{"formula": "epsilon-Fe", "xc": "vdW-DF-cx", "atomic volume [Å3/atom]": 9.9, "experiment": "Fe (Im-3m): volume = 11.78 Å³/atom (298 K, diffraction)"}
{"formula": "Ca2SiAl", "sg": "Cmcm", "xc": "PET-OMAD-S (machine-learned potential)", "atomic volume [Å3/atom]": 22.7}
{"formula": "InGaPBi", "sg": "P3m1", "xc": "DFT-PBEsol", "atomic volume [Å3/atom]": 28.3}
{"formula": "ordered Ga₀.₂₅Al₀.₇₅As₀.₇₅Sb₀.₂₅", "sg": "R3m, rhombohedral", "xc": "DFT (LDA)", "atomic volume [Å3/atom]": 23.8}
{"formula": "Ga₃NSbAs", "sg": "Cc, monoclinic", "xc": "DFT-HSE06", "atomic volume [Å3/atom]": 20.0}
{"formula": "CaLaZn intermetallic", "sg": "Cm, monoclinic", "xc": "DFT-r2SCAN", "atomic volume [Å3/atom]": 30.6}
{"formula": "rock-salt InAs", "case": "-1% (001) biaxial strain", "xc": "vdW-DF3-opt2", "atomic volume [Å3/atom]": 22.9, "experiment": "unstrained InAs (F-43m): volume = 27.79 Å³/atom (diffraction)"}
{"formula": "Cu3Au-type TaIr₃", "case": "at a pressure of 4 GPa", "xc": "DFT-r2SCAN", "atomic volume [Å3/atom]": 14.6, "experiment": "TaIr3 (Pm-3m) at ambient pressure: volume = 14.70 Å³/atom (diffraction)"}
{"formula": "TaNb₂Cr₂Mo intermetallic", "sg": "Cmmm, orthorhombic", "xc": "DFT-HSE06", "atomic volume [Å3/atom]": 15.3}
{"formula": "Mn3Pb", "sg": "P4mm", "xc": "DFT-HSE06", "atomic volume [Å3/atom]": 19.7}
{"formula": "ordered ZnSe₀.₅Te₀.₅", "sg": "R3m, rhombohedral", "xc": "PBEsol+D3", "atomic volume [Å3/atom]": 24.3}
{"formula": "lanthanum cobalt aluminum silicide La₃CoAl₃Si₂", "sg": "P6̄2m, hexagonal", "xc": "HSE03", "atomic volume [Å3/atom]": 21.5}